When ordered Sc₀.₅In₀.₂₅Al₀.₂₅N in P3m1, no. 156 is calculated with r2SCAN, the volume is 14 Å³/atom.
When the rubidium potassium gold arsenide RbKAuAs in Amm2, no. 38 is calculated with DD-PBE0, the calculated smallest direct gap is 1.740 eV.
We ran r2SCAN on ordered Hf₀.₅Ti₁.₅SiC₃ in P3m1, no. 156 ((0001)-plane biaxial strain: +1.5%) and found that its volume is 13 Å³/atom.
When Y₂Fe₂CSi₂ in C2/m, no. 12 (6 GPa) is calculated with mBEEF, the density of states within about 0.2 eV of the Fermi level is 0.421 states/eV per atom.
When the rhodium zinc antimonide Rh₃Zn₂Sb in P3̄m1, no. 164 is calculated with SevenNet-l3i5 (machine-learned potential), the elastic constant C11 is 210.2 GPa, the elastic constant C12 is 158.2 GPa, the elastic constant C13 is 128.4 GPa, the elastic constant C33 is 199.2 GPa and the elastic constant C44 is 14.21 GPa.
When fcc Pt (uniaxial strain ε = +2% along [111]) is calculated with r2SCAN+rVV10, the density of states within about 0.2 eV of the Fermi level is 1.721 states/eV per atom, the mean Fermi velocity is 4.338 10⁵ m/s, the Drude plasma energy (mean over directions) is 8.980 eV, the Drude plasma energy (in the basal plane) is 9.201 eV, the Drude plasma energy (along c) is 8.521 eV and the resistivity times mean free path, ρλ (mean over directions) is 3.620 10⁻¹⁶ Ω m². When unstrained Pt (Fm-3m) is measured, the plasma energy is 5.15 eV (Drude fit by eye to infrared optical constants) and the plasma energy is 6.6 eV (300 K, infrared Drude fit).
When the strontium beryllium nitride Sr₂BeN₂ in I4/mmm, no. 139 is calculated with HSE06, the calculated smallest direct gap is 1.843 eV.
When InAl₂BN₄ in P4̄2m, no. 111 (uniaxial strain ε = +2.4% along [001]) is calculated with revTPSS, the calculated smallest direct gap is 2.036 eV.
When ordered Ba₀.₅Ca₀.₅O in P4/mmm, no. 123 is calculated with vdW-DF-cx (remark: without LO-TO splitting), the highest zone-center phonon is 354 cm-1.
We ran PBEsol on InMoO₄F in C2/m, no. 12 (uniaxial strain ε = +3% along [001]) and found that its volume is 18 Å³/atom.
When Lu3TlC in Pm-3m is calculated with PBEsol, the bulk modulus is 93 GPa.
When FePt intermetallic in P4/mmm, no. 123 (at the lattice parameters of TaPt) is calculated with LDA, the calculated band gap is 0.0 eV.
We ran r2SCAN on ordered HgS₀.₂Se₀.₈ in I4̄, no. 82 (remark: without LO-TO splitting) and found that its highest zone-center phonon is 241 cm-1.
When VNi₂ intermetallic in Immm, no. 71 (at the lattice parameters of MoNi₂) is calculated with GAM, the density of states within about 0.2 eV of the Fermi level is 1.059 states/eV per atom and the mean Fermi velocity is 2.854 10⁵ m/s.
When Ba4SiGeO8 in Pmn21 is calculated with r2SCAN+rVV10 (remark: doubtful), the hole mass (harmonic mean over directions) is 3.499 m_e.
When CuIn intermetallic in C2/m, no. 12 is calculated with PBEsol+D3(BJ), the density of states within about 0.2 eV of the Fermi level is 0.227 states/eV per atom and the mean Fermi velocity is 11.51 10⁵ m/s.